orthorhombic Na2MgSiO4 in C2221, orthorhombic, in the Na2CdSiO4 lattice; DFT-PBEsol; hole eff. mass (directional harmonic avg.) 3.156 m₀
trigonal Sn2GePb in P3m1, trigonal, uniaxial [0001] strain of -2%; rev-vdW-DF2; N(E) within ~0.2 eV of E_F 0.194 states/eV per atom; ⟨v_F⟩ 3.741 10⁵ m/s; uniaxial stress (+ tensile, − compressive) -1.191 GPa
WTiO4 in Cmmm; DFT-PBE; formation energy from the elements -2.40 eV atom⁻¹
InSb; PET-MAD-S 1.6+D3(BJ) (machine-learned potential) (remark: without LO-TO splitting); top zone-centre optical mode 179 1/cm [experimental value: highest zone-centre phonon 179.5 cm⁻¹ (300 K, THz-TDS and far-FTIR reflectivity)]